DFT results

GaIn5P4Sb2 (Cm) ((001) biaxial strain, ε = -1.6%) was studied in GGA-PBEsol, where its computed VBM–CBM gap equals 0.00 eV. Within WC, ordered Cd0.4Hg0.6S0.4Te0.6 (Imm2) (at 6 GPa) is found to have a computed VBM–CBM gap of 0.00 eV. As measured, unstrained MgTa2O6 (P42/mnm) has a band gap of 4.28 eV (absorption edge in optical transmission). trirutile magnesium ditantalate ([110] axis strained by +3%, remaining dimensions unchanged) was studied in vdW-DF3-opt1, where its computed VBM–CBM gap equals 2.87 eV. Within rSCAN, SrMgPt4Sn2 (R-3m) is found to have a computed VBM–CBM gap of 0.00 eV.